Computed values

compound & space group & case & method & result & experimental value \\
\hline
triclinic Ca5Cu2Ir2O12 & #1 & - & r²SCAN & electron effective mass 6.00 mₑ & - \\
Zr3Mn2Pd & P4/mmm & - & r²SCAN & lightness in the CIE L*a*b* color space 78; redness (a*) -3; CIE b* 9; CIELAB chroma 9 & - \\
tetragonal Y4Ru3Ag & #123 & - & r²SCAN & lightness in the CIE L*a*b* color space 76; redness (a*) 4; CIE b* 6; CIELAB chroma 7 & - \\
triclinic dichloroquinacridone & #2 & - & r2SCAN+rVV10 & C44 13.0 GPa; C55 7.0 GPa; C66 18.3 GPa; C14 0.3 GPa; C15 -0.6 GPa; C16 -4.5 GPa & - \\
hexagonal Sc6NiSb2 & #189 & 121Sb Mössbauer parameters & r²SCAN & Sb IS vs. InSb 1.82 mm/s; e²qQ for Sb 0.78 mm/s; EFG V_zz (Sb) -1.78 ×10²¹ V/m²; η_Q(Sb) 0.00 & - \\
hexagonal TaRuSi & #189 & - & r²SCAN & DOS(E_F) (with SOC) 0.70 per eV per atom; atomisation energy per atom including spin-orbit effects 6.77 eV atom⁻¹ & - \\
GdZn & Pm-3m & - & r²SCAN & Gd atomic magnetic moment μ(Gd) 7.30 Bohr magnetons; Zn atomic magnetic moment μ(Zn) 0.04 Bohr magnetons & - \\
monoclinic RhPt3Bi4 & #10 & - & r²SCAN & plasma energy ħω_p 6.09 eV; rms electron group velocity at E_F 8.50 ×10⁵ m/s; λ × ρ_0 11.8 ×10⁻¹⁶ Ω m²; lowest plasma frequency ω_p 5.56 eV; Drude plasma energy (maximum over directions) 6.54 eV; product of resistivity and electron mean free path along the most favourable axis 10.4 ×10⁻¹⁶ Ω m² & - \\
trigonal MgIr2O6 & #150 & - & r²SCAN & average Bader volume of Mg 4.2 Å3; average Bader volume of Ir 11.4 Å3; average Bader volume of O 10.8 Å3 & - \\
rhombohedral SrNbO3 & #167 & - & r²SCAN & volume 13 Å³ per atom & SrNbO3 (Pnma): volume = 13.07 Å³/atom (diffraction) \\
monoclinic praseodymium aluminum borate & #15 & - & r2SCAN shifted to the HSE06 gap & index of refraction at 589 nm for light polarized 30° from the c-axis 1.70; n (E ∥ b, λ = 589 nm) 1.77; n (λ = 589 nm, E at 43° to a) 1.77 & - \\
hexagonal TbMn6Ge6 & #191 & - & r²SCAN & ⟨q_Bader⟩(Tb) 1.49 e; ⟨q_Bader⟩(Mn) 0.27 e; ⟨q_Bader⟩(Ge) -0.51 e & - \\
rhombohedral LaSc2Cu4Al & #166 & - & r²SCAN & electronic DOS at the Fermi energy 0.63 per eV per atom & - \\
rhombohedral CuInSn2 & #160 & - & r²SCAN & electronic DOS at the Fermi energy 0.34 per eV per atom & - \\
tetragonal Fr2PdH4 & #136 & - & r2SCAN+rVV10 shifted to the HSE06 gap & direct optical absorption onset E_onset at 1 μm⁻¹ 4.46 eV; calculated excess of the optical onset over the energy gap 0.22 eV; direct optical absorption onset E_onset at 10 μm⁻¹ 4.55 eV; 589 nm absorption coefficient due to k-conserving transitions 0.00 per μm; maximum theoretical PV efficiency for a 0.5-micrometer-thick absorber (direct absorption only) 0.0 % & - \\
monoclinic C2H4F2O6Pb2S2 & #15 & - & r2SCAN + SOC & SOC-corrected r2SCAN band gap 4.39 eV & - \\
tetragonal CrRhSnO6 & #102 & - & r2SCAN+U & Cr atomic magnetic moment μ(Cr) 2.05 Bohr magnetons; Rh atomic magnetic moment μ(Rh) -0.61 Bohr magnetons & - \\
rhombohedral K4Pu3TiSe8 & #166 & - & r2SCAN+rVV10 & shortest Ti–Se bond length 2.73 Å; shortest Pu–Se bond length 2.91 Å; shortest K–Se bond length 3.23 Å & - \\
orthorhombic Tl2TiS4 & #61 & - & r2SCAN+rVV10 & EFG V_zz (Ti) -3.04 ×10²¹ V/m²; η_Q(Ti) 0.93; magnitude of e²qQ/h at the Ti site 18.2 MHz; highest pure quadrupole resonance frequency of titanium 3.53 MHz & - \\
TiFeSb & F-43m & - & r²SCAN & magnetic moment 0.3 Bohr magnetons per atom & - \\
monoclinic Cs2Ca2Si3O9 & #7 & - & r²SCAN & effective mass of electrons at an angle of 16° to the normal of the ab plane 0.47 mₑ; electron effective mass along the b axis 0.48 mₑ; m_e* (16° from [100]) 0.54 mₑ & - \\
rhombohedral Gd2PtAl6Si4 & #166 & - & r²SCAN & Gd atomic magnetic moment μ(Gd) 7.07 Bohr magnetons & - \\
YbMgAu & Pnma & - & r²SCAN & bulk elastic modulus 62 GPa & - \\
monoclinic NaNi3O6 & #12 & - & r2SCAN+U shifted to the HSE06 gap & n(0) 2.43; high-frequency relative permittivity 5.92; index of refraction n for 589 nm light 2.66; long-wavelength refractive-index anisotropy 0.556; birefringence Δn at 589 nm 0.715; direct optical absorption onset E_onset at 1 μm⁻¹ 2.43 eV & - \\
Cu2MgSe2 & Pnnm & - & r²SCAN & electron DOS effective mass 0.079 mₑ; electron effective density of states (Nc) at 300 K 5.6e+17 cm⁻³; energy distance from the lowest conduction band to the next 1.35 eV; effective mass of a hole (m*_h) 1.2 mₑ; hole DOS effective mass 1.5 mₑ; effective density of states in the valence band at 300 K 4.4e+19 cm⁻³ & - \\
magnesite (magnesium carbonate) & #167 & - & r²SCAN & EFG V_zz (Mg) -0.49 ×10²¹ V/m²; η_Q(Mg) 0.00; magnitude of e²qQ/h at the Mg site 2.35 MHz; highest pure quadrupole resonance frequency of magnesium 0.706 MHz; EFG V_zz (C) 3.17 ×10²¹ V/m²; η_Q(C) 0.00 & - \\
orthorhombic V12MoAl3 & #47 & - & r²SCAN & magnetic moment 0.0 Bohr magnetons per atom & - \\
GdLuSb2 & R-3m & - & r2SCAN+rVV10 & absolute local spin moment on Gd including SOC 7.04 Bohr magnetons & - \\
CsNaAl2Br8 & R-3 & - & r2SCAN+rVV10 & electron effective mass 0.38 mₑ & - \\
orthorhombic KHoMo2O8 & #60 & - & r²SCAN & magnitude of e²qQ/h at the Mo site 4.64 MHz; highest pure quadrupole resonance frequency of molybdenum 1.35 MHz & - \\
tetragonal BaCuAlSi2 & #119 & - & r²SCAN & volume 20 Å³ per atom & - \\
tetragonal InSn2Te4 & #122 & - & r2SCAN+rVV10 & ⟨q_Bader⟩(In) 0.83 e; ⟨q_Bader⟩(Sn) 0.75 e; ⟨q_Bader⟩(Te) -0.58 e & - \\